Simulation summary

* hexagonal Ge₃As₄ [P6₃/m]: PET-OMat-S (machine-learned potential) volume 27.6 Å³ per atom
* Ag6Al5InO12 [P-31m]: PBEsol formation energy -1.88 eV per atom
* rock salt indium mononitride, +0.8% isotropic strain within the (001) plane: PW91 calculated band gap 0.00 eV; vs experiment: unstrained InN (P63mc): band gap = 0.7 eV (approximate)
* rhombohedral ScAl₂InO₆ [R3]: BLYP (remark: doubtful: it includes the strain energy of another functional's geometry) formation energy -2.81 eV per atom
* trigonal CoNiAl [P3m1], -0.75% isotropic strain within the (101̄0) plane: PBEsol lattice constant c 5.801 Å, density 7.079 g/cm³, mean distance to the nearest neighbour 2.443 Å, shortest distance from Co to its first shell of neighbours 2.442 Å, longest distance from Co to its first shell of neighbours 2.608 Å, strain normal to the (10-10) plane 0.663 %
* trigonal NbZr₂O₆ [P3̄m1], +3.6% (0001) biaxial strain, out-of-plane dimension fixed: PBEsol (remark: doubtful: the average over energy may be far from the value at the Fermi level itself, and can even change the other way) density of states within about 0.2 eV of the Fermi level 0.720 states/eV per atom
* orthorhombic Ba₄BiAs [Cmcm], +2.25% isotropic strain within the (100) plane: PET-OMAD-S (machine-learned potential) volume 41.1 Å³ per atom
* t-hafnium dioxide, -1% isotropic strain within the (001) plane: PBE volume 11.2 Å³ per atom; vs experiment: unstrained HfO2 (P21/c): volume = 11.53 Å³/atom (diffraction)
* cubic VCoSi [F4̄3m], +1% isotropic strain within the (001) plane: PBEsol calculated band gap 0.48 eV
* lithium niobate-type magnesium titanium trioxide: MACE-MPA-0 (machine-learned potential) (remark: without LO-TO splitting) highest zone-center phonon 787 cm⁻¹; vs experiment: MgTiO3 (R-3): highest zone-centre phonon = 714 cm⁻¹ (powder, 293 K, Raman spectroscopy)
* zinc-blende GaN [F-43m]: r2SCAN calculated smallest direct gap 2.038 eV; vs experiment: band gap = 3.23 eV (zincblende, direct, modulated photoreflectance)
* tetragonal lead titanium oxide: PBE elastic constant C33 45.25 GPa, elastic constant C44 34.12 GPa, Poisson's ratio (Hill average) 0.250, longitudinal speed of sound in a polycrystal 4.009 km/s, transverse speed of sound in a polycrystal 2.313 km/s, elastic Debye temperature 316.9 K; vs experiment: C33 = 66 GPa (tetragonal), C44 = 65 GPa (perovskite, 300 K, Brillouin scattering), Poisson's ratio = 0.2 (tetragonal perovskite), Debye temperature = 337 K (polycrystal, calorimetric, specific heat)